{"formula": "Cu3Se4V", "sg": "P-43m", "case": "antisite Cu on the vanadium sublattice (Cu_V)", "xc": "r2SCAN with HSE06 band edges", "remark": "further charges may be stable", "number of unpaired electrons (q = 0)": 2, "number of unpaired electrons (q = -1)": 3, "number of unpaired electrons (q = -2)": 2}
{"formula": "kotulskite (PdTe)", "xc": "r2SCAN meta-GGA", "d_NN(Pd–Te) [Å]": 2.81}
{"formula": "RuSi0.233Zr0.767", "sg": "Pm-3m", "case": "chemically disordered alloy", "xc": "r2SCAN meta-GGA", "E_form [eV per atom]": -0.68}
{"formula": "CaO6V2(111) surface", "sg": "C2/m", "case": "terminated by O over O and O", "xc": "r2SCAN meta-GGA", "occupied surface-state energy relative to the VBM [eV]": 0.19, "average surface stress (f_xx + f_yy)/2 (positive in tension) [N/m]": 0.7}
{"formula": "Ta7Te12", "sg": "C2/m", "xc": "r2SCAN+rVV10", "out-of-plane distance between a layer's outermost nuclei [Å]": 10.59, "relaxation strain of the exfoliated layer [%]": 0.0, "interlayer d-spacing of the bulk [Å]": 13.98, "closest atomic contact between neighboring layers [Å]": 3.99}
{"formula": "La11O26V4(11-2) surface", "sg": "P-1", "case": "terminated by O (out of 6 O) over 5 O (out of 6 O) and 2 O", "xc": "r2SCAN meta-GGA", "electron work function [eV]": 3.50}
{"formula": "Ag2BeSe4Si", "sg": "I-4", "case": "antisite Si on the Se sublattice (Si_Se), in the growth that favours it most", "xc": "r2SCAN with HSE06 band edges", "remark": "further charges may be stable", "formation energy (charge +2, Fermi level at VBM) [eV]": 3.10, "formation energy (charge 0, Fermi level at VBM) [eV]": 2.92, "formation energy (charge -1, Fermi level at VBM) [eV]": 4.23, "formation energy (charge -2, Fermi level at VBM) [eV]": 6.65}
{"formula": "tetragonal Mo5Si3", "case": "Hf in dilute solid solution", "xc": "r2SCAN meta-GGA", "remark": "it replaces Mo", "enthalpy of solution at saturation [eV]": 0.38, "ΔV on adding the solute [Å³ per solute atom]": 5.2}
{"formula": "Cu2LuSi2", "sg": "I4/mmm", "xc": "r2SCAN meta-GGA", "calculated band-gap energy [eV]": 0.00, "experimental value": "band gap = 0 eV (a metal, no gap)"}
{"formula": "parawollastonite (CaO3Si)", "sg": "P2_1/c", "case": "Li-for-Ca substitution (Li_Ca), site 4e at 0.03 0.12 0.25, in the growth that favours it most", "xc": "r2SCAN with HSE06 band edges", "remark": "further charges may be stable", "formation energy (charge 0, Fermi level at VBM) [eV]": 1.80, "formation energy (charge -1, Fermi level at VBM) [eV]": 3.77}
{"formula": "Cu2MoS4", "sg": "P-42m", "case": "Mg on Cu's site, in the growth that favours it most", "xc": "r2SCAN+rVV10 with HSE06 band edges", "remark": "further charges may be stable", "formation energy (charge +1, Fermi level at VBM) [eV]": 1.21, "formation energy (charge 0, Fermi level at VBM) [eV]": 2.10}
{"formula": "L21 AlCo2Mn", "case": "neutral vacant Mn site (Va_Mn), Mn-rich", "xc": "r2SCAN meta-GGA", "remark": "ends as Co on Mn's site beside a vacancy of Co", "unrelaxed defect formation energy [eV]": 3.49, "change in total magnetic moment [μ_B]": 3.1}
{"formula": "diamond cubic Si", "sg": "Fd-3m", "case": "interstitial Ti", "xc": "r2SCAN with HSE06 band edges", "remark": "further charges may be stable", "zero-phonon line energy E_ZPL for capture of an electron by the defect with charge +2 [eV]": 0.94, "Franck–Condon shift for electron capture at charge +2 [eV]": 0.07, "luminescence band maximum for radiative capture of an electron by the defect with charge +2 [eV]": 0.87, "luminescence band width at 300 K for capture of an electron by the defect with charge +2 [eV]": 0.14}
{"formula": "AuNa4Tl(011) surface", "sg": "Fmmm", "case": "terminated by Na over Na and Na", "xc": "r2SCAN meta-GGA", "average surface stress (f_xx + f_yy)/2 (positive in tension) [N/m]": 0.6}
{"formula": "calcite-type BO3Sc", "xc": "r2SCAN meta-GGA", "atomic volume [Å^3/atom]": 10.0, "experimental value": "volume = 9.93 Å³/atom (diffraction)"}
{"formula": "S3Sc2", "sg": "C2/m", "case": "Mn-for-Sc substitution (Mn_Sc), site 2a at 0 0 0", "xc": "r2SCAN with HSE06 band edges", "E(+1/0) - E_VBM [eV]": 0.27, "E_CBM - E(+1/0) [eV]": 1.65, "E(0/−1) - E_VBM [eV]": 1.35, "E_CBM - E(0/−1) [eV]": 0.56}
{"formula": "Cl6CoIn", "sg": "C2", "xc": "r2SCAN+U+rVV10", "out-of-plane distance between a layer's outermost nuclei [Å]": 2.68, "interlayer d-spacing of the bulk [Å]": 5.75, "closest atomic contact between neighboring layers [Å]": 3.53}
{"formula": "CuMgO4V", "sg": "Cmcm", "case": "hole self-trapping", "xc": "r2SCAN meta-GGA", "energy gain upon self-trapping [eV]": 0.19, "level position above the VBM [eV]": 0.49, "energy cost of the lattice distortion [eV]": 0.30}
{"formula": "BaP2", "sg": "P21/c", "case": "(10-1) surface, ending in half a plane of Ba over Ba and P", "xc": "r2SCAN+rVV10", "electron work function [eV]": 3.19}
{"formula": "Rb", "sg": "Im-3m", "case": "(211) surface, ending in Rb over Rb", "xc": "r2SCAN meta-GGA", "surface energy per unit area [J m-2]": 0.11}
{"formula": "ordered Cd0.125Zn0.875Se", "sg": "F-43m", "case": "antisite Se on the Zn sublattice (Se_Zn), site 24g at 0.0 0.25 0.25", "xc": "r2SCAN with HSE06 band edges", "remark": "further charges may be stable", "luminescence band width at 300 K for capture of an electron by the defect with charge +1 [eV]": 0.36}
{"formula": "hafnon (HfO4Si)", "case": "Ti-for-Si substitution (Ti_Si)", "xc": "r2SCAN with HSE06 band edges", "remark": "further charges may be stable", "emission FWHM at 300 K for hole capture in charge state -1 [eV]": 0.72}
{"formula": "GeRb2S3", "sg": "C2/m", "case": "Al-for-Ge substitution (Al_Ge)", "xc": "r2SCAN+rVV10 with HSE06 band edges", "luminescence band width at 300 K for capture of an electron by the defect with charge 0 [eV]": 0.49}
{"formula": "Bi2Fe4O9", "sg": "Pbam", "case": "neutral O vacancy, site 2d at 0 0.5 0.5, O-rich", "xc": "r2SCAN+U", "formation energy [eV]": 3.67}
{"formula": "diamond-cubic Ge", "sg": "Fd-3m", "case": "substitutional In atom (In_Ge)", "xc": "r2SCAN with HSE06 band edges", "E(0/−1) - E_VBM [eV]": 0.06, "E_CBM - E(0/−1) [eV]": 0.71, "experimental value": "Ge (Fd-3m): defect level above the valence band = 0.011 eV (for In, 298 K, acceptor); Ge (diamond, Fd-3m): defect level above the valence band = 0.0112 eV (for In, acceptor, substitutional)"}
{"formula": "F5GaMg", "sg": "C222_1", "case": "hole self-trapping", "xc": "r2SCAN meta-GGA", "energy gain upon self-trapping [eV]": 1.87, "level position above the VBM [eV]": 4.24, "energy cost of the lattice distortion [eV]": 2.37, "hopping barrier [eV]": 0.38}
{"formula": "Ge4Se9", "sg": "Pca2_1", "case": "As-for-Se substitution (As_Se), site 4a at 0.15 0.3 0.09", "xc": "HSE06 hybrid DFT", "E(+1/0) - E_VBM [eV]": 0.87, "E_CBM - E(+1/0) [eV]": 1.48, "E(0/−1) - E_VBM [eV]": 1.49, "E_CBM - E(0/−1) [eV]": 0.87}
{"formula": "Ga2Te5", "sg": "Cc", "xc": "r2SCAN+rVV10", "out-of-plane distance between a layer's outermost nuclei [Å]": 4.08, "interlayer d-spacing of the bulk [Å]": 6.77, "closest atomic contact between neighboring layers [Å]": 3.77}
{"formula": "SiS2-type BeCl2", "case": "vacant Cl site (Va_Cl)", "xc": "r2SCAN+rVV10 with HSE06 band edges", "0–0 transition energy for hole capture starting from charge state 0 [eV]": 4.06, "lattice relaxation energy for hole capture by the 0 charge state [eV]": 1.88, "mean phonon energy of the q → q + 1 hole-capture transition with q = 0 [meV]": 61, "lower bound on the Huang–Rhys factor S for hole capture in charge state 0": 31.0, "classical hole capture barrier (q = 0) [eV]": 0.63, "peak photon energy emitted if hole capture by the 0 charge state is radiative [eV]": 2.17}
{"formula": "GeS3Sn(010) surface", "sg": "P2_1/c", "case": "terminated by S over Sn", "xc": "r2SCAN+rVV10", "Δz of surface S (positive away from the slab center) [Å]": 0.04}
{"formula": "As4Ga2MgSn", "sg": "I-42m", "case": "Al-for-Mg substitution (Al_Mg), in the growth that favours it most", "xc": "r2SCAN+rVV10 with HSE06 band edges", "formation energy (charge +1, Fermi level at VBM) [eV]": -0.63, "formation energy (charge 0, Fermi level at VBM) [eV]": 0.53}
{"formula": "sapphire (Al2O3)", "case": "F-La pair (F_O–La_Al)", "xc": "HSE06 hybrid DFT", "E(+2/+1) - E_VBM [eV]": 0.49, "E_CBM - E(+2/+1) [eV]": 7.62, "E(+1/−1) - E_VBM [eV]": 6.96, "E_CBM - E(+1/−1) [eV]": 1.15}